Computed values

[RPBE] ordered Zr₀.₅Hf₀.₅O₂ (P4̄m2, #115), +1% isotropic strain within the (001) plane: V/N = 12 Å³ per atom
[LDA] ScBN₂ (P6̄m2, #187): V/N = 13 Å³ per atom
[GGA-PBE] SmFe₄Ge₂ (Pnnm, #58): V/N = 15 Å³ per atom
[GGA-PBE] V₇Cu₃B₂C₆ (P6/mmm, #191): V/N = 9 Å³ per atom
[LDA] D03 Cu₃Sn: V/N = 13 Å³ per atom [measured: Cu3Sn (Cmcm): volume 14.28 Å³/atom (293 K, diffraction)]
[GGA-PBE] AuGaSe₂ (P3m1, #156): V/N = 27 Å³ per atom
[revPBE] chalcopyrite zinc tin arsenide, under 6 GPa: V/N = 25 Å³ per atom [measured: ZnSnAs2 (I-42d) at ambient pressure: volume 25.04 Å³/atom (diffraction)]
[GGA-PBEsol] W₅Mo₂ (I4/mmm, #139), -1.2% isotropic strain within the (001) plane: V/N = 15 Å³ per atom